Computed values

CaC2 (No. 2) (input structure: variant 2 in space group P-1) was studied in PBEsol (remark: doubtful), where its unit-cell edge length c equals 7.146 Å and its shortest distance between calcium and a neighbouring atom equals 2.551 Å.
rock-salt ScS was studied in r2SCAN, where its volume per atom equals 17.7 Å^3/atom. When it is measured, the volume is 17.23 Å³/atom (diffraction).
Within SCAN, Sr2TiFeO6 (No. 225) (+1.5% uniaxial deformation along [110]) is found to have a computed energy gap of 0.00 eV.
Mg3GeO4 (No. 8) was studied in rev-vdW-DF2, where its formation enthalpy equals -2.40 eV per atom.
Within MS2, PbGeBr6 (No. 149) (remark: doubtful: it includes the strain energy of another functional's geometry) is found to have a formation enthalpy of -0.69 eV per atom.
LaPt3Ga2 (No. 191) (biaxially strained by +1% in the (0001) plane) was studied in r2SCAN, where its εzz (z normal to the (0001) plane) equals -0.698 %.
Within PET-OMat-S (machine-learned potential), CdSb (No. 216) is found to have an energy difference ΔE with respect to the Pbca phase of 206.6 meV/atom.
NbN (No. 225) was studied in PBE (remark: without LO-TO splitting), where its highest-frequency Γ mode without LO–TO splitting equals 375 cm^-1.
Within AM05+U, Mg2ZnO3 (P-3m1) (+1.6% uniaxial strain along [0001]) is found to have a lowest optical phonon frequency at Γ (imaginary shown as negative) of 137.6 cm^-1, an average electronic part of the relative permittivity of 3.590, a directionally averaged long-wavelength refractive index of 1.895 and an extraordinary minus ordinary refractive index of -0.009.
GeSSe (No. 10) was studied in PBE+D3(BJ), where its mean Ge-site bond distance (CN = 6) equals 2.493 Å.
Within HSE06@PBE, ZrSiO4 (No. 186) is found to have a computed Eg (direct) of 6.488 eV.
AsP2 (No. 11) was studied in PBE+D3(BJ), where its DOS near EF (about ±0.2 eV) equals 0.312 states/eV per atom.